DFT results

chalcostibite CuSbS2 (space group Pnma), (100) surface, 12.0 Å film / HSE06 hybrid DFT / E_vac − E_VBM: 5.63 eV [experiment: CuSbS2 (Pnma): ionisation energy = 4.98 eV (thermally treated, after in vacuo surface cleaning, residual Na and oxide, XPS)]
AlAs₃Ga₂ (space group Imm2, orthorhombic), (010) slab, 12.1 Å film / DFT (PBEsol) / E_vac − E_VBM: 5.12 eV
AlIn₂N₄Sc (space group Cm, monoclinic), (010) slab, 3.4 Å film / r2SCAN meta-GGA / E_vac − E_VBM: 4.87 eV
AsBrZn₂ (space group R3m, rhombohedral), (112̄0) slab, 8.1 Å film / WC / E_vac − E_VBM: 5.26 eV
ilmenite CdSnO3 (space group R-3), (11-20) surface, 8.2 Å film / DFT (PBE) / E_vac − E_VBM: 6.83 eV
InO₃Sc (space group R3c, rhombohedral), (112̄0) slab, 10.8 Å film / DFT-LDA / E_vac − E_VBM: 6.95 eV
HfO2 (space group P42/nmc), (100) surface, 8.9 Å film / DFT-LDA / E_vac − E_VBM: 5.42 eV
GaAl4Sb5 (space group R3m), (11-20) surface, 6.6 Å film / DFT-LDA / E_vac − E_VBM: 4.92 eV
orthorhombic GeSe, 2D slab, 4 layers / HSE06@PBE / E_vac − E_VBM: 4.80 eV [experiment: GeSe (orthorhombic (GeS-type, Pnma)): ionisation energy = 5.47 eV (photoemission)]
CdCl₆Ti, Nb_{Ti} in a sheet, 1 in 4 / DFT-LDA / E_vac − E_VBM: 5.90 eV
GaP, (110) slab, 5.8 Å film / PBEsol+D3(BJ) / E_vac − E_VBM: 5.43 eV [experiment: ionisation energy = 6.01 eV ((110) face)]
zinc-blende AlAs (space group F-43m), (110) surface, 8.0 Å film / vdW-DF / E_vac − E_VBM: 5.38 eV [experiment: AlAs (F-43m): ionisation energy = 6 eV]
MoSTe₃W, 2D slab / DFT (PBE) (remark: doubtful) / E_vac − E_VBM: 4.64 eV
rhombohedral Bi₂Se₃ (space group R3̄m, rhombohedral), 2D slab, 1 layer / rSCAN / E_vac − E_VBM: 6.22 eV
O₂Zr (space group P4₂/nmc, tetragonal), (100) slab, 9.0 Å film / DFT (PBE) / E_vac − E_VBM: 5.24 eV
Cd₃S₂Se (space group P3m1, trigonal), (112̄0) slab, 6.4 Å film / DFT-LDA / E_vac − E_VBM: 5.96 eV